{"compound": "TiK3F7", "space_group": "P4/mbm", "method": "GGA-PBEsol", "lowest Γ-point phonon frequency excluding acoustic modes (imaginary reported as negative) [cm⁻¹]": -42.80}
{"compound": "HgPbSSe", "space_group": "P3m1", "method": "PET-OMAD-S (machine-learned potential)", "lowest Γ-point phonon frequency excluding acoustic modes (imaginary reported as negative) [cm⁻¹]": 10.25}
{"compound": "ZnO", "space_group": "P42/mnm", "method": "GGA-PBE", "lowest Γ-point phonon frequency excluding acoustic modes (imaginary reported as negative) [cm⁻¹]": 54.35}
{"compound": "AlNiLi2O4", "space_group": "C2/m", "method": "PET-OMat-S (machine-learned potential)", "lowest Γ-point phonon frequency excluding acoustic modes (imaginary reported as negative) [cm⁻¹]": -206.4}
{"compound": "AlSrGeH", "space_group": "P3m1", "method": "PET-MAD-S 1.6 (machine-learned potential)", "lowest Γ-point phonon frequency excluding acoustic modes (imaginary reported as negative) [cm⁻¹]": 123.3}
{"compound": "Cd2SSe", "space_group": "P4/mmm", "system": "+1.6% uniaxial strain along [001]", "method": "GGA-PBEsol", "lowest Γ-point phonon frequency excluding acoustic modes (imaginary reported as negative) [cm⁻¹]": 37.45}
{"compound": "SbAlSe2Te", "system": "sheet", "method": "GGA-PBEsol", "lowest Γ-point phonon frequency excluding acoustic modes (imaginary reported as negative) [cm⁻¹]": 36.59}
{"compound": "CaPd2Si2", "space_group": "I4/mmm", "system": "on the lattice of YPd2Si2", "method": "PET-OMAD-S (machine-learned potential)", "lowest Γ-point phonon frequency excluding acoustic modes (imaginary reported as negative) [cm⁻¹]": 123.4}
{"compound": "GaScCu2O4", "space_group": "P-3m1", "method": "r2SCAN meta-GGA", "lowest Γ-point phonon frequency excluding acoustic modes (imaginary reported as negative) [cm⁻¹]": 52.46}
{"compound": "PbSi3CGe3", "space_group": "Pmm2", "method": "GFN1-xTB (tight binding)", "lowest Γ-point phonon frequency excluding acoustic modes (imaginary reported as negative) [cm⁻¹]": 53.98}
{"compound": "ordered In0.5Al0.5BN2", "space_group": "P3m1", "method": "SevenNet-0 (machine-learned potential)", "lowest Γ-point phonon frequency excluding acoustic modes (imaginary reported as negative) [cm⁻¹]": 87.20}
{"compound": "LiAlTe2", "space_group": "R-3m", "method": "DFT-LDA", "lowest Γ-point phonon frequency excluding acoustic modes (imaginary reported as negative) [cm⁻¹]": 67.99}
{"compound": "Al2NP", "space_group": "P3m1", "method": "PET-OMat-S (machine-learned potential)", "lowest Γ-point phonon frequency excluding acoustic modes (imaginary reported as negative) [cm⁻¹]": 150.3}
{"compound": "InAlPAs", "space_group": "R3m", "method": "GGA-PBE", "lowest Γ-point phonon frequency excluding acoustic modes (imaginary reported as negative) [cm⁻¹]": 71.00}
{"compound": "GaY3P4", "space_group": "Pm-3m", "method": "PET-MAD-S 1.6 (machine-learned potential)", "lowest Γ-point phonon frequency excluding acoustic modes (imaginary reported as negative) [cm⁻¹]": -116.7}
{"compound": "ScInN2", "space_group": "R-3m", "system": "+1% biaxial strain in the (11-20) plane", "method": "GGA-PBEsol", "lowest Γ-point phonon frequency excluding acoustic modes (imaginary reported as negative) [cm⁻¹]": 122.1}
{"compound": "rock salt TiN", "space_group": "Fm-3m", "system": "(110) plane strained biaxially by +0.75%", "method": "MEAM (force field)", "lowest Γ-point phonon frequency excluding acoustic modes (imaginary reported as negative) [cm⁻¹]": 521.6}
{"compound": "Zr2PbCaO6", "space_group": "P4/mmm", "method": "GGA-PBE", "lowest Γ-point phonon frequency excluding acoustic modes (imaginary reported as negative) [cm⁻¹]": -152.8}
{"compound": "TaLi2SbO6", "space_group": "R3", "method": "GGA-PBEsol", "lowest Γ-point phonon frequency excluding acoustic modes (imaginary reported as negative) [cm⁻¹]": 168.6, "⟨ε∞⟩": 4.634, "orientationally averaged refractive index in the long-wavelength limit": 2.153, "birefringence (ne − no)": 0.052}
{"compound": "Li2GeS3", "space_group": "Cc", "method": "PET-OMat-S+D3(BJ) (machine-learned potential)", "lowest Γ-point phonon frequency excluding acoustic modes (imaginary reported as negative) [cm⁻¹]": 78.14}
{"compound": "wurtzite ZnTe", "system": "under uniaxial strain of -1% in the [0001] direction", "method": "PET-OMat-S+D3(BJ) (machine-learned potential)", "lowest Γ-point phonon frequency excluding acoustic modes (imaginary reported as negative) [cm⁻¹]": 29.19}
{"compound": "WS2", "space_group": "P63/mmc", "system": "+1.5% uniaxial strain along [1-100], other dimensions held", "method": "PBE+D3(BJ)", "lowest Γ-point phonon frequency excluding acoustic modes (imaginary reported as negative) [cm⁻¹]": 28.81, "⟨ε∞⟩": 11.64, "orientationally averaged refractive index in the long-wavelength limit": 3.412, "experiment": "unstrained WS2 (3R, R3m): electronic permittivity 19 (in the basal plane, 298 K, derived from reflectance at 0.83 um); unstrained WS2 (P63/mmc): refractive index 3.75 (at 1550 nm, in the basal plane, spectroscopic ellipsometry)"}
{"compound": "L10 FeNi", "space_group": "P4/mmm", "system": "ε = +1.6% along [001], all other strain components zero", "method": "SevenNet-0 (machine-learned potential)", "lowest Γ-point phonon frequency excluding acoustic modes (imaginary reported as negative) [cm⁻¹]": 164.8}
{"compound": "Ta3HfC4", "space_group": "C2/m", "method": "PET-OMat-S (machine-learned potential)", "lowest Γ-point phonon frequency excluding acoustic modes (imaginary reported as negative) [cm⁻¹]": 97.18}